Computed values

Crystal & Symmetry & System & Functional & Remark & Result & experimental value \\
\hline
MgCdSeTe & #160 & -1% equibiaxial strain in (10-10) & HSE06 hybrid DFT & - & volume 30 Å³ per atom & - \\
Ta$_{5}$Nb & #164 & - & MACE-MPA-0 (machine-learned potential) & - & bulk modulus 193 GPa & - \\
AgInTeS & I212121 & -1% uniaxial strain along [100] & HSE06@PBE & - & theoretical band gap 1.0 eV & - \\
CoNi$_{5}$ & #12 & +1% equibiaxial strain in (001) & optB88-vdW & - & density of states within about 0.2 eV of the Fermi level 1.311 states/eV per atom; spin polarisation near the Fermi level -75.85 %; largest spin moment on one atom 1.679 μB & - \\
rock-salt ZrN & Fm-3m & - & DFT (PBEsol) & - & bulk modulus 270 GPa & bulk modulus = 248 GPa \\
rhombohedral ScCuO$_{2}$ & - & - & DFT (PBEsol) & - & shear modulus (Hill average) 46.01 GPa; Young's modulus (Hill average) 125.1 GPa; elastic constant C11 217.1 GPa; elastic constant C12 71.86 GPa; elastic constant C13 108.6 GPa & - \\
Co$_{3}$Pt$_{4}$Cu$_{5}$ & #156 & - & HSE06 hybrid DFT & - & net moment 0.5 μB per atom & - \\
C$_{22}$H$_{12}$N$_{2}$O$_{2}$S & #2 & 3 GPa & DSH & - & theoretical band gap 1.9 eV & - \\
LaAlP$_{2}$O$_{6}$ & #166 & 15 GPa & QSGW & doubtful: the k-points may have missed a band edge, or a crossing of bands & theoretical band gap 6.3 eV & - \\
Cd2Bi2O7 & C2/m & - & HSE06 hybrid DFT & - & theoretical band gap 1.1 eV & - \\
LiCoF4 & Cmmm & - & MGGAC & not the ground state & net moment 0.0 μB per atom & - \\
Pt6GaGe & I-42m & +1.6% biaxial strain in the (001) plane, other dimensions held & PBEsol+SOC & - & density of states within about 0.2 eV of the Fermi level 0.590 states/eV per atom & - \\
ferroelectric orthorhombic hafnium oxide & - & -2.25% strain applied along the [001] axis & HLE16 & - & hole mass (harmonic mean over directions) 2.087 m_e & - \\
KLa2MnO5 & Immm & spins 120° spiral & DFT-LDA & doubtful & energy relative to the parallel start 128.1 meV per Mn atom & - \\
monoclinic Nb$_{12}$O$_{29}$ & - & +0.8% equibiaxial strain in (100) & DFT (PBEsol) & - & density of states within about 0.4 eV of the Fermi level 0.177 states/eV per atom; energy relative to the unstrained cell 1.519 meV/atom; mean in-plane stress, positive in tension 2.192 GPa & - \\
CuIrBr$_{6}$ & #12 & same cell size and shape as CuIrCl$_{6}$ & r2SCAN+D3(BJ) & - & density of states within about 0.2 eV of the Fermi level 0.736 states/eV per atom & - \\
Al$_{6}$Ge$_{5}$ & #167 & - & r2SCAN+D3(BJ) & - & theoretical smallest direct gap 1.024 eV & - \\
TiCo & Pm-3m & -3.6% uniaxial strain along [111] & HSE12s & doubtful & density of states within about 0.2 eV of the Fermi level 0.325 states/eV per atom; spin polarisation near the Fermi level 47.88 %; largest spin moment on one atom 1.775 μB & - \\
ilmenite-type cobalt titanate & - & - & PBEsol+DMFT & not the ground state & largest lasting moment of a d shell in the paramagnet 2.824 μB; largest instantaneous moment of a d shell 2.858 μB & - \\
C22H8S6 & P-1 & at 1 GPa & r2SCAN+D3(BJ) & - & volume 11 Å³ per atom & C22H8S6 (P-1) at ambient pressure: volume = 12.17 Å³/atom (298 K, diffraction) \\
BiNbO4 & Cmc21 & - & rSCAN & doubtful: it includes the strain energy of another functional's geometry & energy of formation -2.3 eV per atom & - \\
CdZnSSe & P63mc & -2% biaxial strain in the (10-10) plane & TASK & - & theoretical smallest direct gap 2.694 eV & Cd0.5Zn0.5S0.5Se0.5 (wurtzite, P63mc): band gap = 2.45 eV (film, 300 K, optical transmission) \\
CsPo & #55 & +3% equibiaxial strain in (001) & optB88-vdW & - & mean electron mass 0.69 electron masses & - \\
Ba$_{3}$Ag$_{2}$Bi$_{4}$ & #12 & - & DFT (PBEsol) & - & elastic Debye temperature 142.3 K & - \\
Sc$_{2}$Se$_{2}$Te & #71 & - & HSE06 hybrid DFT & - & theoretical band gap 1.5 eV & - \\
SrRh$_{2}$SiGe & #42 & ordered, space group Fmm2 & MACE-MPA-0 (machine-learned potential) & - & energy of formation -0.9 eV per atom & - \\
Nb$_{2}$WMo$_{4}$ & #42 & 4 GPa & MS-PBEl & - & density of states within about 0.2 eV of the Fermi level 0.530 states/eV per atom & - \\
WRu$_{5}$Si$_{4}$ & #123 & - & r2SCAN meta-GGA & doubtful & density of states within about 0.2 eV of the Fermi level 0.216 states/eV per atom & - \\
KSmS$_{2}$ & #166 & - & PBEsol+U & - & net moment 1.2 μB per atom & - \\
W2Re2S3Te5 & P3m1 & - & r2SCAN+rVV10 & - & theoretical band gap 0.0 eV & - \\
Nb$_{3}$P$_{4}$ & #71 & - & r2SCAN meta-GGA & - & volume 15 Å³ per atom & - \\
HgZn$_{4}$S$_{2}$Se$_{3}$ & #160 & under biaxial strain of -2.4% in the (10-10) plane, other dimensions fixed & HSE06 hybrid DFT & - & theoretical band gap 2.0 eV & - \\